According to HISS, cubic Co2FePb (Fm-3m) (on the lattice of FeCo2Ga) has a magnetic moment per atom of 1.5 Bohr magnetons per atom. At the GGA-PBEsol level, rhombohedral Mg7Se6Te (R3m) shows a formation energy from the elements of -1.1 eV/atom. At the DD-r2SCANH level, BaMgC2N4 (R-3m) shows a calculated E_g (direct) of 4.745 eV. At the LAK level, hexagonal Al4C4Si shows a calculated band gap of 1.7 eV. As measured, it has a band gap of 2.5 eV (hexagonal wurtzite-type Al4C4Si, phase modulated spectroscopic ellipsometry). According to DD-r2SCANH, C26H12S8 (P-1) (at 2 GPa) has a calculated band gap of 2.3 eV. According to GGA-PBEsol, hexagonal C2CdSiTi4 (P-6m2) has a wavenumber of the lowest-lying optical phonon at the Brillouin zone centre (negative if imaginary) of 80.32 cm-1. According to SevenNet-l3i5 (machine-learned potential), monoclinic ordered Hg0.5Cd0.5S0.75Te0.25 (Cm) has a wavenumber of the lowest-lying optical phonon at the Brillouin zone centre (negative if imaginary) of 22.85 cm-1. According to HSE, monoclinic ordered Al0.5Ga1.5Se2Te (Cm) has a calculated band gap of 1.7 eV. According to HSE, tetragonal Ir5Sn2 (P4/mmm) has a wavenumber of the lowest-lying optical phonon at the Brillouin zone centre (negative if imaginary) of 65.40 cm-1. According to GGA-PBEsol, orthorhombic Ge2Se3Sr (Immm) (on the lattice of SrSn2Se3) has a calculated E_g (direct) of 1.202 eV. According to r²SCAN, Ag4Co3IrTe8 (R-3m) (-2% biaxial strain in the (0001) plane) has a calculated band gap of 0.0 eV. According to SCAN, monoclinic Al8AsN2P3Sb2 (C2) has a hole effective mass m_h* harmonically averaged over directions of 0.921 mₑ. According to r²SCAN, monoclinic Bi2F8Fe (C2/m) has a calculated band gap of 1.0 eV. At the r²SCAN level, tetragonal LiNbPt2 (P4/mmm) (+1% biaxial strain in the (001) plane) shows a unit-cell parameter a of 2.906 Å, a length of lattice vector c of 6.892 Å, a density of 13.98 g/cm^3, an average nearest-neighbor distance of 2.633 Å, a shortest Li nearest-neighbour distance of 2.581 Å and a distance from Li to its farthest first-shell neighbor of 2.906 Å. At the GGA-PBEsol level, Co3PdNi4 (Pmm2) shows a unit-cell parameter a of 2.507 Å, a b-axis length of 3.475 Å, a length of lattice vector c of 10.10 Å, a density of 9.782 g/cm^3 and an average nearest-neighbor distance of 2.429 Å. According to r²SCAN, orthorhombic ordered Sc4Al0.5In0.5BiN2 (Imm2) (+3% biaxial strain in the (001) plane, other dimensions held) has a calculated band gap of 0.0 eV. At the SevenNet-l3i5 (machine-learned potential) level, orthorhombic AgAu2Sb (Pmmm) (remark: doubtful: it relaxed to a cell whose proportions differ from the given one's by over 8%; without LO-TO splitting) shows a top zone-centre optical mode of 130 cm-1. According to r²SCAN, hexagonal KSbSr (P63/mmc) has a bulk modulus B_0 of 27 GPa. At the HSE level, CsBi4Te6 (C2/m) (+2% biaxial strain in the (100) plane, other dimensions held) shows a calculated band gap of 0.9 eV. In experiments on unstrained CsBi4Te6 (C2/m), the band gap is 0.1 eV (approximate value). According to DFT-LDA, cubic cesium hexachloroniobate(V) (F-43m) (remark: doubtful) has a hole effective mass m_h* harmonically averaged over directions of 1.387 mₑ. According to HSE, tetragonal CoPd4Zn (P4/mmm) (at 3 GPa) has a D(E) averaged from about 0.2 eV below to about 0.2 eV above E_F of 0.282 states/eV per atom, a DOS spin polarization near E_F of -26.96 % and a maximum spin magnetic moment on a single atom of 2.458 μ_B. At the r²SCAN level, cubic LaN4Sm3 (Pm-3m) (-1.2% uniaxial strain along [110]) shows a magnetic moment per atom of 1.9 Bohr magnetons per atom. At the SCAN level, cubic AgLaPd4 (F-43m) (remark: doubtful: it includes the strain energy of another functional's geometry) shows a formation energy from the elements of -0.6 eV/atom. At the SevenNet-0 (machine-learned potential) level, tetragonal ordered In0.2Al0.8Sb0.4As0.6 (I-4m2) shows a C44 of 26.17 GPa, a Poisson's ratio (Voigt–Reuss–Hill average) of 0.322, a calculated Vickers hardness (empirical relation) of 3.254 GPa, a v_L (polycrystal) of 4.404 km/s, an isotropic aggregate V_S of 2.257 km/s and a Debye temperature from elastic constants of 250.5 K. According to PET-OMat-S (machine-learned potential), La8P3NS3 (R-3m) (remark: without LO-TO splitting) has a top zone-centre optical mode of 290 cm-1. According to SevenNet-l3i5 (machine-learned potential), monoclinic O8Pb2Sn3 (C2/m) (on the lattice of Ca2Sn3O8) has a bulk modulus B_0 of 140 GPa. At the HSE level, BP (P63/mmc) (-0.75% biaxial strain in the (0001) plane) shows a calculated E_g (direct) of 1.284 eV and a hole effective mass m_h* harmonically averaged over directions of 0.348 mₑ. In experiments on BP (F-43m), the smallest direct gap is 4.25 eV (film, photo- and electroreflectance). At the r²SCAN level, tetragonal BN3Zn3 (P4/mmm) shows an average volume per atom of 10 Å³ per atom. At the rSCAN level, tetragonal Br2HK (I4/mcm) (+1.5% shear strain between [001] and [100]) shows a hole effective mass m_h* harmonically averaged over directions of 1.051 mₑ, an E_strain of 0.110 meV/atom and a shear stress τ of 0.086 GPa. According to GGA-PBEsol, hexagonal CuLaO2 (P63/mmc) (remark: without LO-TO splitting) has a top zone-centre optical mode of 712 cm-1. In experiments on CuLaO2 (3-layer polytype, R-3m), the highest zone-centre phonon is 652 cm⁻¹ (powder, Raman). At the HSE level, tetragonal AsCaHMn (P4/nmm) (at 15 GPa) shows a calculated band gap of 0.0 eV. At the SevenNet-0+D3(BJ) (machine-learned potential) level, monoclinic Al2GaS3 (C2/m) shows a formation energy from the elements of -0.8 eV/atom.